crystal  symmetry  system  observed  theory  remark  result
RuPdSi2  P4/mmm  -  -  DFT-PBEsol  -  elastic Debye temperature 374.7 K
WGeC$_2$  P$\bar{4}$m2  -  -  DFT (r2SCAN)  -  resistivity times mean free path, ρλ (in the basal plane) 7.806 10⁻¹⁶ Ω m²; resistivity times mean free path, ρλ (along c) 11.36 10⁻¹⁶ Ω m²
cubic ZrC  -  -  -  DFT (LDA)  -  density of states within about 0.4 eV of the Fermi level 0.164 states/eV per atom; Drude plasma energy (mean over directions) 3.218 eV; resistivity times mean free path, ρλ (mean over directions) 30.56 10⁻¹⁶ Ω m²
B3N2P  I-4m2  -  -  DFT-PBEsol  doubtful  hole mass (harmonic mean over directions) 0.273 m_e
face-centered cubic Rh  -  -  -  revPBE  -  density of states within about 0.4 eV of the Fermi level 1.364 states/eV per atom
half-Heusler CoTiSb  F$\bar{4}$3m  -  -  PET-OMAD-S (machine-learned potential)  -  bulk modulus 151 GPa
Ti2CGe MAX phase  P63/mmc  +3% biaxial strain in the (0001) plane  -  DFT-PBEsol  -  strain normal to the (0001) plane -1.826 %
BN  F-43m  -3% uniaxial strain along [110]  unstrained BN (F-43m): volume = 5.91 Å³/atom (diffraction)  PET-OMat-S (machine-learned potential)  -  volume 6 Å³/atom
AuLaGe  P6$_3$mc  -  -  DFT-PBE  doubtful  density of states within about 0.2 eV of the Fermi level 0.144 states/eV per atom
hcp Ti  -  (0001)-plane biaxial strain: -2.4%, cell clamped out of plane  -  MEAM (force field)  -  energy relative to the unstrained cell 17.01 meV/atom; mean in-plane stress, positive in tension -6.842 GPa
AlBN$_2$  P$\bar{4}$m2  +4.5% shear, axes [001] and [100]  -  TPSS  -  hole mass (harmonic mean over directions) 1.256 m_e
delafossite AgInO2  R-3m  +2.4% biaxial strain in the (0001) plane  unstrained AgInO2 (3-layer polytype, R-3m): highest zone-centre phonon = 614 cm⁻¹ (powder, Raman)  DFT-PBEsol  without LO-TO splitting  highest zone-center phonon frequency 590 cm-1
MgPb3Se4  Pm-3m  -  -  DFT-PBEsol  -  volume 27 Å³/atom
ScInN2  P-4m2  +2% biaxial strain in the (001) plane, other dimensions held  -  PET-OMAD-S (machine-learned potential)  -  energy relative to the unstrained cell 10.46 meV/atom; mean in-plane stress, positive in tension 5.441 GPa
bcc W  -  (111) plane strained biaxially by +2%  unstrained W (Im-3m): a = 3.16 Å (powder, Debye-Scherrer X-ray diffraction), density = 19.3 g/cm³ (bulk)  DFT-PBEsol  -  lattice constant a 3.180 Å; density 19.00 g/cm³; mean distance to the nearest neighbour 2.688 Å; shortest distance from W to its first shell of neighbours 2.688 Å; longest distance from W to its first shell of neighbours 2.776 Å; strain normal to the (111) plane -1.598 %
AlWMoNi  F-43m  -  -  DFT-PBEsol  -  bulk modulus 226 GPa
HfN  P6$_3$/mmc  lattice parameters set to NbN values  -  DFT (r2SCAN)  without LO-TO splitting  highest zone-center phonon frequency 645 cm-1
zircon-type LuPO$_4$  -  -  volume = 11.40 Å³/atom (diffraction)  PET-OMAD-S (machine-learned potential)  -  volume 12 Å³/atom
AlAg  I4$_1$/amd  -  -  DFT-PBEsol  -  bulk modulus 103 GPa
Al$_4$P$_3$Sb  R3m  -  -  DFT-PBEsol  -  density of states within about 0.2 eV of the Fermi level 0.053 states/eV per atom; shear modulus (Hill average) 37.33 GPa; Young's modulus (Hill average) 95.92 GPa; elastic constant C11 127.6 GPa; elastic constant C12 48.76 GPa; elastic constant C13 41.90 GPa
ScAlN2  R-3m  -1.6% biaxial strain in the (0001) plane  -  hybrid DFT (HSE06)  -  theoretical band gap 1.9 eV
fcc Ir  Fm$\bar{3}$m  -  Ir (Fm-3m): product of resistivity and mean free path = 3.8 10⁻¹⁶ Ω m² (film, 295 K, by Fuchs' model, Fuchs-Sondheimer fit of resistivity against thickness)  DFT-PBEsol  -  density of states within about 0.2 eV of the Fermi level 0.895 states/eV per atom; mean Fermi velocity 8.023 10⁵ m/s; Drude plasma energy (mean over directions) 10.70 eV; resistivity times mean free path, ρλ (mean over directions) 3.707 10⁻¹⁶ Ω m²
zinc-blende GaAs  -  (111) plane strained biaxially by -1.5%  -  DFT-PBE  -  energy relative to the unstrained cell 5.210 meV/atom; mean in-plane stress, positive in tension -2.340 GPa
stishovite (SiO$_2$)  P4$_2$/mnm  -  optical gap = 8.75 eV (single crystal, 290 K, optical absorption threshold)  GW (G0W0 from PBE)  -  theoretical band gap 8.4 eV